Computed values

BEEF-vdW predicts that the (311) face of CaF2-type PtAl2 (film thickness 7.1 Å) has an electronic DOS in a window of about ±0.2 eV centered on the Fermi energy of 0.531 states/eV per atom.
DFT (r2SCAN) predicts that a (10-10)-oriented film of Mo2GaC (~8 Å thick, outermost Ga replaced by Al) has an electronic DOS in a window of about ±0.2 eV centered on the Fermi energy of 0.733 states/eV per atom.
Measurements on BaMn2Bi2 (I4/mmm) find an ordered moment of 3.83 μB (ThCr2Si2-type, single crystal, for Mn, 4 K, single-crystal neutron diffraction). DFT (r2SCAN) predicts that BaMn2Bi2 (I4/mmm, no. 139) (remark: not the ground state; doubtful: it relaxed to a cell whose proportions differ from the given one's by over 8%) has an electronic DOS in a window of about ±0.2 eV centered on the Fermi energy of 0.535 states/eV per atom, a spin polarisation near the Fermi level of -37.02 % and a largest single-site spin moment (m_max) of 4.514 Bohr magnetons.
DFT (r2SCAN) gives the (100) face of Sc3AsTe (P2_1/m, no. 11) (film thickness 12.8 Å) an electronic DOS in a window of about ±0.2 eV centered on the Fermi energy of 0.915 states/eV per atom.
HISS gives the (100) surface of Mn2Ga3 (P4/m) (9.0 Å film) an electronic DOS in a window of about ±0.2 eV centered on the Fermi energy of 0.269 states/eV per atom, a spin polarisation near the Fermi level of -13.97 % and a largest single-site spin moment (m_max) of 4.324 Bohr magnetons.
N12 gives the (110) face of Sr5AgZn4 (P4/mmm, no. 123) (film thickness 5.4 Å) (remark: doubtful) an electronic DOS in a window of about ±0.2 eV centered on the Fermi energy of 0.812 states/eV per atom.
rVV10+SOC predicts that the (110) face of TiAuAl (I4mm, no. 107) (film thickness 4.1 Å) has an electronic DOS in a window of about ±0.2 eV centered on the Fermi energy of 1.434 states/eV per atom.
HISS predicts that a (100)-oriented film of CaPd2Sn (about 8 Å thick, orientation given in the ordered crystal's axes, with germanium in place of the outermost tin) has an electronic DOS in a window of about ±0.2 eV centered on the Fermi energy of 0.389 states/eV per atom.